ZrBrCl (P4/nmm), on the lattice of TiBrCl by PET-OMat-S (machine-learned potential) => lowest zone-center optical phonon frequency (negative if imaginary) 115.8 1/cm
trigonal W2MoO9 (P-3m1, no. 164), +3.6% biaxial strain in the (0001) plane, other dimensions held by PBE => ΔE vs. the undeformed cell 49.59 meV/atom, mean in-plane stress (negative in compression) 15.27 GPa
15R-ZnS (R3m), -0.5% uniaxial strain along [1-100] by PBE => cell volume per atom 20.1 Å³/atom; vs experiment: unstrained ZnS (15-layer polytype, R3m): volume 19.85 Å³/atom (diffraction)
monoclinic PdNi3Si4 (Pm, no. 6) by WC => density of electronic states g(E) within roughly 0.2 eV on either side of the Fermi level 0.272 states/eV per atom
tetragonal Rb3TiF7 (P4/mbm, no. 127), -0.5% biaxial strain in the (001) plane by SevenNet-l3i5 (machine-learned potential) => ΔE vs. the undeformed cell 0.091 meV/atom, mean in-plane stress (negative in compression) -0.157 GPa
hexagonal TiS2 (titanium(IV) sulfide) (P63/mmc, no. 194), -0.5% uniaxial strain along [0001] by GFN1-xTB (tight binding) (remark: doubtful: it relaxed to a cell whose proportions differ from the given one's by over 8%) => ΔE vs. the undeformed cell 0.119 meV/atom, uniaxial stress σ (positive in tension) -0.457 GPa
tetragonal SrTi2SnO6 (P4/mmm, no. 123) by PBEsol => elastic stiffness coefficient c33 333.5 GPa, elastic stiffness coefficient c44 100.4 GPa
hexagonal NbMoSe4 (P-6m2, no. 187), -0.75% biaxial strain in the (0001) plane by rev-vdW-DF2 => density of electronic states g(E) within roughly 0.2 eV on either side of the Fermi level 0.467 states/eV per atom, ΔE vs. the undeformed cell 1.727 meV/atom, mean in-plane stress (negative in compression) -1.525 GPa
trigonal NbMo3S7Se (P3m1, no. 156), at 2 GPa by PBE+D3(BJ) => cell volume per atom 17.2 Å³/atom
HfZr2TiO8 (Pm) by PBE => cell volume per atom 11.5 Å³/atom
eta2-AlCu (C2/m), +2.4% biaxial strain in the (001) plane by EAM (force field) => cell volume per atom 13.8 Å³/atom; vs experiment: unstrained AlCu (C2/m): volume 14.03 Å³/atom (diffraction)
orthorhombic SbB3N4 (Pmm2, no. 25) by PBE+D3(BJ) => density of electronic states g(E) within roughly 0.2 eV on either side of the Fermi level 0.235 states/eV per atom
wurtzite SiGe (P63mc) by HSE03+SOC => computed smallest valence-to-conduction band gap at the same k-point 0.898 eV
trigonal GeSi3C4 (P3m1, no. 156), -1.5% biaxial strain in the (0001) plane, other dimensions held by LDA => ΔE vs. the undeformed cell 9.449 meV/atom, mean in-plane stress (negative in compression) -9.741 GPa
In4Ga2P3As3 (Cm) by PET-OMAD-S (machine-learned potential) => ΔEf -0.23 eV atom⁻¹
rhombohedral Cr2O3 (chromic oxide) (R-3c, no. 167), at 10 GPa by PBE => unit-cell edge length a 4.859 Å, unit-cell parameter c 13.68 Å, volumetric mass density 5.413 g/cm³, mean nearest-neighbour distance 1.936 Å; vs experiment: Cr2O3 (corundum, R-3c) at ambient pressure: a = 4.94, c = 13.57 Å, density 5.21 g/cm³
InSe, sheet, -0.5% biaxial strain in its plane by vdW-DF-cx => ionization potential 6.15 eV
trigonal CoCuIn (P3m1, no. 156) by PBE => cell volume per atom 14.5 Å³/atom
monoclinic Ge5Si3 (Cm, no. 8), +1.5% uniaxial strain along [100] by PBEsol (remark: doubtful: the gap is so narrow that the bands may be inverted) => mh* (harmonic average over directions) 0.109 m_0
L1₁-ordered PtCu, +2% uniaxial strain along [0001], other dimensions held by LDA (VWN) => density of electronic states g(E) within roughly 0.2 eV on either side of the Fermi level 0.440 states/eV per atom, ⟨vF⟩ 7.383 10⁵ m/s
PdPtSe2S2, sheet, +2.25% uniaxial strain along a shortest lattice vector by optB88-vdW => ionization potential 5.41 eV
tetragonal GeScSbTe4 (I-4m2, no. 119) by PBE => ΔEf -0.39 eV atom⁻¹
rhombohedral SnSSe (R3m, no. 160), +1.6% uniaxial strain along [1-100] by PBEsol => cell volume per atom 25.0 Å³/atom
CsK (Pm-3m), -1% biaxial strain in the (001) plane by r2SCAN (remark: without LO-TO splitting) => highest-frequency Γ mode without LO–TO splitting 54 1/cm